Simulation summary

crystal & space group & case & method & result & experimental value \\
\hline
rock-salt LaN & Fm-3m & - & r2SCAN & net magnetic moment 0.00 μB per atom & - \\
orthorhombic TlBaLaSc₂Se₂S₄ & #65 & - & HSE06 & lattice thermal conductivity in its best direction at 300 K by the Boltzmann equation in HSE06 1.33 W/(m K) & - \\
monoclinic HfO₂ & - & - & r²SCAN, of the electrons alone, at long wavelengths & birefringence 0.083; refractive index 2.131 & HfO2 (monoclinic, P21/c): refractive index = 1.88 (film, at 630 nm, sputtered 120 min, 410 nm thick, spectrophotometry) \\
NaLuF4 & P3 & temperature: 300 & r2SCAN & lattice thermal conductivity in its best direction at 300 K by the Boltzmann equation in r2SCAN 2.62 W/(m K); mean lattice thermal conductivity with one isotope of each element at 300 K by the Boltzmann equation in r2SCAN 2.34 W/(m K); share of the heat-carrying phonons' scattering that is by four-phonon collisions at 300 K by the Boltzmann equation in r2SCAN 6.0 %; free path beyond which half of the heat is carried at 300 K by the Boltzmann equation in r2SCAN 17.8 nm; lattice thermal conductivity along a at 300 K by the Boltzmann equation in r2SCAN 2.20 W/(m K); lattice thermal conductivity along b at 300 K by the Boltzmann equation in r2SCAN 2.20 W/(m K) & - \\
anti-bixbyite Be₃N₂ & - & - & r2SCAN & electronic permittivity by r2SCAN 4.31 & - \\
tetragonal HfTe₄ & #124 & - & the Boltzmann equation for a metal (on r²SCAN's electron-phonon coupling, with PBEsol's spin-orbit correction) & mean free path of electrons at 300 K in r2SCAN, with any correction for spin-orbit coupling 11.3 nm; phonon-limited resistivity at 300 K in r2SCAN, with any correction for spin-orbit coupling 86.46 μΩ cm; Drude lifetime of the electrons at 300 K in r2SCAN, with any correction for spin-orbit coupling 21.9 fs; ratio of the highest to the lowest resistivity by direction in r2SCAN, with any correction for spin-orbit coupling 2.23; phonon-limited resistivity at 300 K along the best direction in r2SCAN, with any correction for spin-orbit coupling 70.58 μΩ cm & - \\
tetragonal HfRu₂Ir₂Ga₃ & #115 & - & r²SCAN+rVV10 & density 14.14 g/cm³; energy above competing phases -17 meV/atom; cohesive energy 6.23 eV/atom; states at Fermi level 0.19 per eV per atom & - \\
cubic Mn₂TiSi & #225 & - & r2SCAN & volume 11.9 Å³ per atom & - \\
La2ThH6 & I4/mmm & - & the Boltzmann equation for a metal (on r²SCAN's electron-phonon coupling, with PBEsol's spin-orbit correction) & mean free path of electrons at 300 K in r2SCAN, with any correction for spin-orbit coupling 13.6 nm; phonon-limited resistivity at 300 K 15.84 μΩ cm; resistivity at 300 K of a square wire 8 nm wide in r2SCAN, with any correction for spin-orbit coupling 31.0 μΩ cm; Drude lifetime of the electrons at 300 K in r2SCAN, with any correction for spin-orbit coupling 23.7 fs; ratio of the highest to the lowest resistivity by direction in r2SCAN, with any correction for spin-orbit coupling 1.22; phonon-limited resistivity at 300 K along the best direction in r2SCAN, with any correction for spin-orbit coupling 14.88 μΩ cm & - \\
cubic HfNiGe & #216 & (100) surface plane, treated as non-magnetic & r²SCAN+rVV10 & surface energy 2.53 J/m² & - \\
NiPdS3 & P21/m & - & HSE06 & theoretical least direct gap 1.54 eV & - \\
CsGa5Te8 & I-4m2 & (310) surface & r²SCAN+rVV10 & surface energy 0.45 J/m² & - \\
β-MnSe & - & (110) surface plane & r²SCAN+rVV10 & ionization potential 5.89 eV & - \\
tetragonal MgGeP₂ & #122 & (110) surface plane & r2SCAN & ionization potential 5.67 eV & - \\
tetragonal LiGa₂SbTe₂ & #119 & - & r²SCAN+rVV10, without spin-orbit coupling, averaged at 300 K, over all directions & mean hole mass 0.49 mₑ & - \\
hexagonal Al₃BS₂ & #194 & - & Meep, on r²SCAN with the gap of HSE06 & efficiency of a flat lens's zone at 532 nm 65 % & - \\
hexagonal Sc₂MoTc₃ & #194 & (101̄0) surface plane & r2SCAN & surface energy 2.26 J/m² & - \\
tetragonal Cu₄Zn₅Al & #83 & - & r2SCAN & bulk modulus 128 GPa & - \\
CdInTeI & R3m & temperature: 300 & Boltzmann equation in PET-OMat, on a structure that the potential relaxed and DFT didn't & mean width of the phonons, as a share of their frequency, at 300 K by the Boltzmann equation in a learned potential 9.00 % & - \\
tetragonal HgZnGeS₄ & #82 & (121) surface plane & r²SCAN+rVV10 & surface energy 0.54 J/m² & - \\
orthorhombic Ag & #20 & - & r2SCAN & volume 17.5 Å³ per atom & Ag (Fm-3m): volume = 17.06 Å³/atom (diffraction) \\
rhombohedral Ag₃NSeO₃ & #161 & - & strained cells' stresses (r²SCAN) & longitudinal modulus, as AMSET was given it 69 GPa & - \\
rhombohedral CsTaW₆SbO₂₄(NO₂) & #146 & - & r²SCAN+U & shear modulus 64 GPa; Young's modulus 162 GPa & - \\
triclinic Li₂Cd₃GeTe₃Se₂S & #1 & - & r²SCAN+rVV10 & shear modulus 16 GPa; Young's modulus 43 GPa & - \\